1. 1T-HfTe2: r2SCANh calculated smallest direct gap 1.24 eV
2. Ba3 Mg1 O9 Ta2 (P-3m1), on the r2SCAN structure: r2SCAN with independent particles and HSE06's gap, where absorption reaches 1 per μm (remark: by direct transitions alone, 0.34 eV above the indirect gap) calculated Eg,opt 5.22 eV
3. Heusler Pd2TiSn (Fm-3m): rev-vdW-DF2 length of lattice vector a 6.425 Å [lab value: a = 6.335 Å (cubic MnCu2Al-type full Heusler, 300 K, powder XRD)]
4. wittichenite (BiCu3S3): DFT (PBEsol) (remark: it relaxed far from the starting structure) V/N 17.6 Å³/atom [lab value: volume 19.26 Å³/atom (diffraction)]
5. spinel ZnMn2O4: vdW-DF2 (remark: without LO-TO splitting) ω_max(Γ) 615 cm-1 [lab value: highest zone-centre phonon 679 cm⁻¹ (tetragonal spinel, ceramic, 300 K, micro-Raman scattering)]
6. Ba2 S4 Zr1 (I4/mmm): vdW-DF-cx V/N 27.2 Å³/atom
7. M'-YTaO4: vdW-DF2 V/N 13.2 Å³/atom [lab value: volume 12.21 Å³/atom (diffraction)]
8. MoPt (Pmma): r2SCAN0 V/N 14.8 Å³/atom
9. Ni2P (P-62m): revPBE+D3 Ni spin moment 0.00 Bohr magnetons
10. Lu1 Na1 S2 (R-3m), on the r2SCAN structure: HISS calculated bandgap energy 3.73 eV
11. Cl3 Zr1 (P63/mcm): HSE06 hybrid DFT calculated bandgap energy 1.21 eV
12. Cl2 Nb1 S2 (C2/m): r2SCAN-L length of lattice vector a 6.306 Å, b lattice parameter 11.135 Å, cell parameter along the c axis 6.941 Å, angle β between lattice vectors a and c 110.91 ° [lab value: a = 6.278, b = 11.091, c = 6.693 Å (crystal structure determination, on the paper's own axes)]